Computed values

GGA-PBE gives W2MoSi6 (C222) (remark: doubtful: it includes the strain energy of another functional's geometry) a formation energy per atom of -0.33 eV/atom.
GGA-PBE gives ScN (P6₃/mmc) a bulk modulus K of 185 GPa. As measured, ScN (Fm-3m) has a bulk modulus of 221 GPa (powder, synchrotron XRD in a diamond anvil cell to 53.9 GPa).
GFN1-xTB (tight binding) predicts that CGeSi₄ (P3m1) has a lowest zone-center optical phonon frequency (negative if imaginary) of 68.24 cm^-1.
GGA-PBEsol predicts that YScO₃ (P3m1) has a lowest zone-center optical phonon frequency (negative if imaginary) of 158.2 cm^-1 and an average high-frequency dielectric constant of 4.830.
PBE+D3(BJ) gives NbWO₄ (P6̄m2) (+1.5% isotropic strain within the (0001) plane) a unit-cell parameter a of 2.935 Å, a unit cell dimension c of 9.794 Å, a ρ_calc of 7.745 g/cc, a ⟨dNN⟩ of 2.072 Å, a shortest W–neighbor distance in the first coordination shell of 2.076 Å and a maximum distance from W to its first-shell neighbors of 2.076 Å.
SevenNet-0 (machine-learned potential) gives Hf₂ZrTiN₄ (R3m) (under uniaxial strain of +1.5% in the [112̄0] direction) an E_strained − E_unstrained of 1.786 meV per atom and a uniaxial tensile stress (negative in compression) of 3.431 GPa.
GGA-PBE gives Ca3ZnO4 (Pm-3m) a calculated Eg (direct) of 1.031 eV.
r2SCAN meta-GGA predicts that GeBi₂Se₂Te₂ (I4̄m2) (at a pressure of 8 GPa) has an average volume per atom of 27.4 Å3/atom.